Calculated properties

Q: What does optB86b-vdW give for fluorite-type AuIn₂?
A: The length of lattice vector a is 6.620 Å.
When it is measured, a = 6.502 Å (fluorite).

Task: estimate the revTPSS result for A15 Cr3Ga (Pm-3n).
Answer: length of lattice vector a 4.543 Å
As measured, it has a = 4.645 Å (Cr3Si type).

Task: estimate the vdW-DF-cx result for alpha-O₃SiSr (C2/c, No. 15).
Answer: length of lattice vector a 12.319 Å, lattice parameter b 7.136 Å, unit-cell parameter c 10.907 Å and angle between the a and c axes 111.55 °
When it is measured, a = 12.305, b = 7.129, c = 10.861 Å (single crystal, single-crystal diffraction, on the paper's own axes).

Q: What does AM05 give for NbMn2 (P63/mmc)?
A: The length of lattice vector a is 4.749 Å and the unit-cell parameter c is 7.787 Å.
Experimentally, it has a = 4.891, c = 7.969 Å (MgZn2 type (C14)).

Task: estimate the revPBE+D3 result for L12 Fe₃Pt (Pm-3m, No. 221).
Answer: length of lattice vector a 3.689 Å
In the lab, it shows a = 3.72 Å.

Q: What does r²SCAN+D3 give for Ag₅IO₆ (R-3c, No. 167)?
A: The length of lattice vector a is 5.855 Å and the unit-cell parameter c is 32.499 Å.
Experiment gives it a = 5.937, c = 32.147 Å (diffraction).

Task: estimate the PBE0 result for AlCTi₂ MAX phase (P6₃/mmc, No. 194).
Answer: length of lattice vector a 3.042 Å and unit-cell parameter c 13.664 Å
Measurements on AlCTi2 (P63/mmc) find a = 3.04, c = 13.6 Å (powder, XRD).

Task: estimate the LDA result for BiO₁₂P₃Pb₃ (Cc, No. 9).
Answer: length of lattice vector a 10.255 Å, lattice parameter b 14.479 Å, unit-cell parameter c 8.872 Å and angle between the a and c axes 125.25 °

Q: What does B3LYP give for TaCl3 (C2/m) (remark: it relaxed far from the starting structure)?
A: The length of lattice vector a is 6.356 Å, the lattice parameter b is 10.010 Å, the unit-cell parameter c is 10.368 Å and the angle between the a and c axes is 99.14 °.

Task: estimate the optB86b-vdW result for beta-GaS (P63/mmc).
Answer: length of lattice vector a 3.603 Å and unit-cell parameter c 15.567 Å
Experiment gives GaS (P63/mmc) a = 3.587, c = 15.504 Å (2H hexagonal (beta), X-ray diffraction).

Q: What does RPBE give for BaO₉Te₄ (C2/c, No. 15)?
A: The length of lattice vector a is 21.054 Å, the lattice parameter b is 4.751 Å, the unit-cell parameter c is 23.898 Å and the angle between the a and c axes is 112.28 °.

Q: What does PBEsol give for α-Mg3Bi2 (P-3m1)?
A: The length of lattice vector a is 4.660 Å and the unit-cell parameter c is 7.339 Å.
Measurements on it find a = 4.675, c = 7.416 Å (α (low-temperature), La2O3 type).

Q: What does vdW-DF-cx give for Tl (P6₃/mmc, No. 194)?
A: The length of lattice vector a is 3.473 Å and the unit-cell parameter c is 5.513 Å.
In experiments on Tl (P63/mmc), a = 3.457, c = 5.525 Å (hcp, 291 K).

Task: estimate the LDA result for Ta5Ge3 (I4/mcm).
Answer: length of lattice vector a 6.553 Å and unit-cell parameter c 11.867 Å
In experiments on it, a = 6.6, c = 12.01 Å (α, tetragonal).

Q: What does PBEsol give for CaI₂ (P-3m1, No. 164)?
A: The length of lattice vector a is 4.434 Å and the unit-cell parameter c is 7.092 Å.
In the lab, it shows a = 4.49 Å (CdI2 type).

Q: What does HSE06 give for Cs3Bi2Br9 (P-3m1)?
A: The length of lattice vector a is 8.150 Å and the unit-cell parameter c is 10.031 Å.
As measured, Cs3Bi2Br9 (P-3m1) has a = 7.956, c = 9.841 Å (powder XRD).

Q: What does PBE give for KBiSe2 (R-3m)?
A: The length of lattice vector a is 4.316 Å and the unit-cell parameter c is 23.266 Å.
Measurements on it find a = 4.264, c = 23.029 Å (298 K, synchrotron powder diffraction).

Q: What does r²SCANh give for filled skutterudite Fe₄P₁₂Pr?
A: The length of lattice vector a is 7.773 Å.
Measurements on it find a = 7.812 Å (single crystal, 300 K, synchrotron X-ray azimuthal scan).

Q: What does revPBE give for alpha-BeCl₂ (Ibam, No. 72) (remark: it relaxed far from the starting structure)?
A: The length of lattice vector a is 7.216 Å, the lattice parameter b is 12.853 Å and the unit-cell parameter c is 5.302 Å.
As measured, it has a = 5.285, b = 9.807, c = 5.227 Å (diffraction, on the paper's own axes).

Task: estimate the vdW-DF2 result for HfNiSn half-Heusler.
Answer: length of lattice vector a 6.262 Å
Experiment gives it a = 6.08 Å (half-Heusler, synchrotron powder XRD).

Q: What does LAK give for EuCdGeSe4 (Ama2)?
A: The length of lattice vector a is 10.922 Å, the lattice parameter b is 10.872 Å and the unit-cell parameter c is 6.836 Å.
When it is measured, a = 10.752, b = 10.627, c = 6.674 Å (293 K, X-ray diffraction, on the paper's own axes).

Task: estimate the BLYP result for 2H-Se₂W (P6₃/mmc, No. 194) (remark: it relaxed far from the starting structure).
Answer: length of lattice vector a 3.409 Å and unit-cell parameter c 25.776 Å
Experiment gives it a = 3.286 Å (2H).

Task: estimate the PBE+D3 result for mixed-valence perovskite AuBr₃Cs.
Answer: length of lattice vector a 7.740 Å and unit-cell parameter c 11.393 Å
In the lab, it shows a = 7.787 Å (tetragonal distorted perovskite, single crystal, 298 K, single-crystal X-ray diffraction).

Q: What does PBE0 give for NaH3Se2O6 (P21/c)?
A: The length of lattice vector a is 5.845 Å, the lattice parameter b is 5.082 Å, the unit-cell parameter c is 11.582 Å and the angle between the a and c axes is 117.72 °.